r²SCAN gives Al3GaO6 (P-1, #2) a mean atomic volume of 9.6 A^3/atom.

r²SCAN gives YZrO2N (Ibca) a mean atomic volume of 14.0 A^3/atom.

r²SCAN predicts that AuGeSn5 (P3m1, #156) has a mean atomic volume of 29.7 A^3/atom.

r2SCAN+rVV10 predicts that Al5Ir4K3Mg3O24 (P312, #149) has a mean atomic volume of 14.4 A^3/atom.

r2SCAN+rVV10 predicts that CuMnOSe (Pc, #7) has a mean atomic volume of 16.0 A^3/atom.

r2SCAN+rVV10 predicts that MoNi2S5 (Pmn2_1, #31) has a mean atomic volume of 16.1 A^3/atom.

r2SCAN+U+rVV10 gives K2Fe2Cl7 (Imma) a mean atomic volume of 25.4 A^3/atom.

r²SCAN predicts that ZnSi2O5 (P6/mmm) has a mean atomic volume of 17.1 A^3/atom.

r²SCAN predicts that AlNZn (P6_3/mmc, #194) has a mean atomic volume of 12.7 A^3/atom.

r²SCAN predicts that NbO4W (P-1, #2) has a mean atomic volume of 11.4 A^3/atom.

r2SCAN+U+rVV10 predicts that AgF2MnO4Sb (P-1, #2) has a mean atomic volume of 11.5 A^3/atom.

r²SCAN gives HfNb2O5 (P-1, #2) a mean atomic volume of 14.1 A^3/atom.

r²SCAN gives FeGe (P4/mmm) a mean atomic volume of 12.7 A^3/atom. Experimentally, FeGe (P213) has a volume of 12.89 Å³/atom (diffraction).

r2SCAN+rVV10 predicts that Bi2TiTe5 (P-3) (no spin) has a mean atomic volume of 33.8 A^3/atom.

r2SCAN+U predicts that Fe2NiO4 (Cm, #8) has a mean atomic volume of 10.4 A^3/atom.

r²SCAN predicts that AuF7SnSr (Ima2, #46) has a mean atomic volume of 15.1 A^3/atom.

r²SCAN predicts that InN5Zr3 (Pbam, #55) has a mean atomic volume of 12.5 A^3/atom.

HSE06 predicts that NaMn3AlO8 (P21) has a mean atomic volume of 10.2 A^3/atom.

r²SCAN predicts that CaNdNi6 (R3m, #160) has a mean atomic volume of 14.5 A^3/atom.

r²SCAN gives MoPO4 (Pnma) a mean atomic volume of 11.1 A^3/atom.

r²SCAN gives BiInO4 (P2/c, #13) a mean atomic volume of 13.1 A^3/atom.

r²SCAN predicts that BNiY (P2_1/c, #14) (no spin) has a mean atomic volume of 14.9 A^3/atom.

r²SCAN predicts that Ba2MnTaO6 (P42/mmc) has a mean atomic volume of 13.4 A^3/atom.

r2SCAN+rVV10 gives MgAu2S2 (C222) a mean atomic volume of 22.5 A^3/atom.